DFT results

Formula & Space group & System & measured & Functional & Remark & Result \\
\hline
sodium bismuth tetrafluoride (NaBiF4) & I41/amd & at the lattice parameters of AgBiF4 & - & HSE12s & - & calculated band gap 6.2 eV \\
Cu$_3$RuTi$_4$ & P4mm & - & - & MACE-MPA-0 (machine-learned potential) & - & formation energy per atom -0.2 eV per atom \\
ordered Ge$_{0.75}$Si$_{0.25}$ & P$\bar{4}$m2 & - & - & GFN1-xTB (tight binding) & - & atomic volume 24 Å³/atom \\
Mg$_2$Sr$_3$BaAs$_4$ & Cm & - & - & DFT-PBEsol & - & formation energy per atom -1.1 eV per atom \\
Pd$_2$AgIn$_4$Sr & Immm & - & - & DFT-HSE06 & - & formation energy per atom -0.6 eV per atom \\
Cu$_2$LuLaO$_2$Te$_2$ & P4mm & - & - & SevenNet-0 (machine-learned potential) & - & atomic volume 19 Å³/atom \\
AlAgSiS$_4$ & I$\bar{4}$ & (001)-plane biaxial strain: +1%, cell clamped out of plane & - & r2SCAN+D4 & - & static ε$_r$ 7 \\
BiAuNa$_2$ & Cmcm & - & - & SevenNet-0 (machine-learned potential) & - & lowest optical-branch frequency at the BZ center (negative for an imaginary mode) 24.08 cm^-1 \\
InPd$_5$Sb & P4/mmm & - & - & DFT-PBEsol & - & resistivity ρ at 300 K 13 μΩ-cm \\
AuRbSe & Cmcm & - & - & DFT-r2SCAN & - & highest Γ-point phonon frequency of the simulation cell 229.6 cm^-1 \\
Al$_2$Ag$_6$Ca$_3$Sr & R3m & - & - & DFT-PBEsol & - & formation energy per atom -0.3 eV per atom \\
BiInSb$_2$O$_6$ & Pc & - & - & DFT-r2SCAN & - & highest Γ-point phonon frequency of the simulation cell 706.9 cm^-1 \\
Ga$_4$AlPAs$_4$ & R3m & P = 2 GPa & - & evGW0@r2SCAN & - & calculated smallest valence-to-conduction band gap at the same k-point 2.043 eV \\
L12 Pt$_3$Cr & Pm$\bar{3}$m & +1.5% biaxial strain parallel to (001) & unstrained Pt3Cr (Pm-3m): volume = 14.52 Å³/atom (diffraction) & DFT-HSE06 & - & atomic volume 15 Å³/atom \\
hexagonal graphite (carbon) & - & [11$\bar{2}$0], [0001] shear strain component = +2.4% & unstrained C (hexagonal graphite, P63/mmc): highest zone-centre phonon = 1588 cm⁻¹ (298 K, E1u mode, infrared-active, infrared reflectance) & BEEF-vdW & doubtful: it relaxed to a cell whose proportions differ from the given one's by over 8%; without LO-TO splitting & ω$_{max}$(Γ) 1568 cm^-1 \\
RbBiSeTe & R3m & - & - & PET-MAD-S 1.6 (machine-learned potential) & - & atomic volume 36 Å³/atom \\